## alpha-tellurium(IV) oxide (P4_12_12, #92), Te-site Re (Re_Te), on 1 of 8 sublattice sites
HSE results
remark: doubtful: the result may have an error that comes from the set-up or the analysis
largest local spin magnetic moment μ_spin: 1.708 μB

## orthorhombic CaNi2O5(100) surface (Pmmn, #59), 3.6 Å slab
GGA-PBEsol results
largest local spin magnetic moment μ_spin: 0.578 μB

## cubic Pu3Ga(111) surface, 5.1 Å slab
GGA-PBEsol results
remark: not the ground state; doubtful: differences from other cells or methods may come from unequal k-meshes, smearings or other settings
largest local spin magnetic moment μ_spin: 5.179 μB

## monoclinic AgCo4MnTe5Se3 (Cm, #8)
sX-LDA results
largest local spin magnetic moment μ_spin: 4.550 μB

## trigonal LiRaFeF6 (P312, #149)
r²SCAN results
largest local spin magnetic moment μ_spin: 4.168 μB

## Ca3ZnMnO6 (R-3c)
TASK results
remark: not the ground state
largest local spin magnetic moment μ_spin: 3.020 μB
measured: ordered moment 2.36 μB (for Mn, at 5 K, by neutron diffraction, on a powder)

## hexagonal EuHgPb(10-10) surface (P6_3mc, #186), 17.2 Å slab
r²SCAN results
largest local spin magnetic moment μ_spin: 6.587 μB

## MnAlSi (Pnma), (010) surface, 4.5 Å film
r²SCAN results
largest local spin magnetic moment μ_spin: 3.222 μB

## rhombohedral PdNiF6 (R-3, #148)
r²SCAN results
largest local spin magnetic moment μ_spin: 1.702 μB

## tetragonal Na3CoO2(100) surface (P4_2/mnm, #136), 9.3 Å slab
GGA-PBEsol results
largest local spin magnetic moment μ_spin: 1.627 μB

## orthorhombic gadolinium scandium oxide
GGA-PBEsol results
largest local spin magnetic moment μ_spin: 6.774 μB

## tetragonal Li3UO4 (I4/mmm, #139)
MS1 results
largest local spin magnetic moment μ_spin: 1.055 μB

## orthorhombic lanthanum manganese oxide (Pnma, #62)
BEEF-vdW results
largest local spin magnetic moment μ_spin: 3.661 μB
measured: ordered moment 3.7 μB (for Mn)

## Ba3NiO4 (R-3c)
r2SCAN+rVV10 results
largest local spin magnetic moment μ_spin: 1.369 μB

## rhombohedral chromic iodide (R-3, #148), two-dimensional crystal, 2L
MVS results
largest local spin magnetic moment μ_spin: 3.336 μB

## Na2CrF4 (P21/c), (010) surface, 18.7 Å film
r²SCAN results
largest local spin magnetic moment μ_spin: 3.265 μB

## rhombohedral ZnInAsTe (R3m, #160), Te-site Bi (Bi_Te), on 1 of 7 sublattice sites
HLE16 results
largest local spin magnetic moment μ_spin: 0.271 μB

## tetragonal Cs2MoOBr5(100) surface (I4mm, #107), 15.0 Å slab
LDA results
largest local spin magnetic moment μ_spin: 0.803 μB

## MgInVCl6 (P312), (11-20) surface, 12.6 Å film
N12-SX results
largest local spin magnetic moment μ_spin: 1.824 μB

## rhombohedral Ca2MnI6 (R-3, #148)
HISS results
largest local spin magnetic moment μ_spin: 4.752 μB

## orthorhombic KY2MnO5 (Immm, #71)
HISS results
largest local spin magnetic moment μ_spin: 3.392 μB

## CsNiI3 (P63/mmc)
r2SCAN+rVV10 results
remark: not the ground state
largest local spin magnetic moment μ_spin: 1.428 μB

## monoclinic BaMnAs2O8(110) surface (C2/m, #12), 8.9 Å slab
PBEsol+U results
remark: not the ground state
largest local spin magnetic moment μ_spin: 2.738 μB

## Fe2PtNi2 (P4mm)
GGA-PBEsol results
largest local spin magnetic moment μ_spin: 2.695 μB